Y₆RhSe₅ (131) in C2/m by DFT (r2SCAN) → surface energy 0.70 J/m²
NiSi₃P₄ in I-42m by DFT (r2SCAN) → net moment 0.00 μB per atom
Hf₁₁Nb₅N₁₆ in P-6m2, neutral vacant nitrogen site by DFT (r2SCAN) → change of the net moment by a vacancy 0.00 μB
Ca₂OTe in P4/nmm by DFT (r2SCAN) → energy of formation -2.54 eV per atom
TlAgS in Pnma by DFT (r2SCAN) → energy of formation -0.29 eV per atom [experimental value: formation enthalpy = -72.91 kJ/mol (298 K, EMF)]
NaAg₂SbO₄ in P4₁22 by DFT (r2SCAN) → energy of formation -1.15 eV per atom
IrCu₁₇P₉ (411) in I-4m2 by DFT (r2SCAN) → surface energy 0.97 J/m²
Tl(IO₃)(SeO₄) in P1 by r²SCAN+rVV10 → bulk modulus 33 GPa